## BaSc3Te6 [C2/m]
r²SCAN results
atomic volume: 36.8 Å^3/atom

## Suzuki-type Br8Li6Mg [Fm-3m]
r²SCAN results
atomic volume: 22.1 Å^3/atom

## B2O12W3 [P-3]
r²SCAN results
atomic volume: 12.7 Å^3/atom

## Ca5Fe2N4 [P4/ncc]
r²SCAN results
atomic volume: 18.2 Å^3/atom

## CaCsI4Na [Pnma]
r²SCAN results
atomic volume: 43.0 Å^3/atom

## AsLaP2Si [Pna21]
r²SCAN results
atomic volume: 22.8 Å^3/atom

## lutetium pyrosilicate [P21/c]
HSE06 results
atomic volume: 12.5 Å^3/atom
experiment: Lu2Si2O7 (C2/m): volume 12.51 Å³/atom (293 K, diffraction)

## N11NaSi6Th2 [P4bm]
r²SCAN results
atomic volume: 12.2 Å^3/atom

## BiLiNbTc [F-43m]
HSE06 results
atomic volume: 16.4 Å^3/atom

## gallium antimonate [Cmmm]
r²SCAN results
atomic volume: 10.8 Å^3/atom

## Ni4InO8 [R-3m]
r²SCAN results
atomic volume: 11.1 Å^3/atom

## MgZnB24C4 [Imm2]
r²SCAN results
atomic volume: 7.2 Å^3/atom